Simulation summary

Crystal, Symmetry, System, Theory, Remark, Cell volume per atom [Å³/atom], measured
Nb3MoS5Se3, Cm, -, GFN1-xTB (tight binding), doubtful: it relaxed to a cell whose proportions differ from the given one's by over 8%, 17.4, -
Hf2Nb3N5, R-3m, at 5 gigapascals, PET-MAD-S 1.6 (machine-learned potential), -, 11.0, -
YBa2NbO6, P4/mmm, -, DFT-PBEsol, -, 15.0, YBa2NbO6 (Fm-3m): volume 14.99 Å³/atom (diffraction)
Ga3As3N8, Pm, -, PET-OMat-S (machine-learned potential), -, 12.9, -
Sc5Nb, Pmm2, -, PET-OMAD-S (machine-learned potential), -, 21.8, -
TiPtSi, F-43m, at 16 gigapascals, SevenNet-0 (machine-learned potential), -, 15.8, -
CuInSb, I4mm, -, rev-vdW-DF2, -, 21.8, -
Zr3GeO8, I-42m, -, SevenNet-l3i5+D3(BJ) (machine-learned potential), -, 11.2, volume 10.91 Å³/atom (diffraction)
CuAgInGaO4, P3m1, -, SevenNet-0 (machine-learned potential), -, 13.4, -
TaPtS4, P2/m, at 2 GPa, PBE+D3(BJ), -, 18.3, -
Ag2AuSn, P3m1, -, DFT (LDA), -, 18.4, -
SiGe, P-6m2, -, GFN1-xTB (tight binding), -, 23.2, -
CrPt2Si3, Pmc21, -, DFT-PBE, -, 14.1, -
GaAlSb2, R3m, -, DFT-PBEsol, -, 28.9, -
SrPb, Cmcm, +2% uniaxial strain along [100], MACE-MPA-0 (machine-learned potential), -, 37.6, unstrained SrPb (Cmcm): volume 35.66 Å³/atom (diffraction)
Sn2CSi5, Pm, -, DFT-PBE, -, 20.7, -
ceria (CeO2), Fm-3m, uniaxial strain ε = +1.5% along [111], PET-OMat-S (machine-learned potential), -, 13.6, "unstrained CeO2 (Fm-3m): volume 13.18 Å³/atom (298 K, diffraction)"
Hf2NbN3, P-3m1, uniaxial strain ε = +1.5% along [0001], DFT-PBE, -, 11.4, -
BaSrHfZrO6, R-3m, uniaxial strain ε = -2% along [1-100], PET-MAD-S 1.6 (machine-learned potential), -, 14.3, -
3C-SiC, -, under biaxial strain of -1% in the (111) plane, Tersoff (force field), -, 10.2, unstrained SiC (F-43m): volume 10.35 Å³/atom (diffraction)
Li2NbSe2, P-4m2, P-4m2 order with 67% unlike pairs, rev-vdW-DF2, -, 21.1, -
Sb2Te3, R-3m, uniaxial strain ε = -1.5% along [11-20], PBE+D3(BJ), -, 31.3, unstrained Sb2Te3 (R-3m): volume 31.24 Å³/atom (diffraction)
PdNi6Al, P4/mmm, under biaxial strain of -1.6% in the (001) plane, PET-OMat-S (machine-learned potential), -, 11.5, -
GaAlN2, P3m1, -, PET-MAD-S 1.6 (machine-learned potential), -, 10.9, -